Simulation summary

crystal & space group & method & Os spin magnetic moment m_s [μB] & lab value \\
\hline
cubic KOs2O6 & Fd-3m & r2SCAN+D3 & 0.65 & - \\
perovskite NaOsO3 & - & B3LYP & 1.21 & ordered moment = 1 μB (for Os, by neutrons and x-rays) \\
LiCa3OsO6 & R-3c & vdW-DF-cx & 1.18 & ordered moment = 2.2 μB (for Os, neutron powder diffraction) \\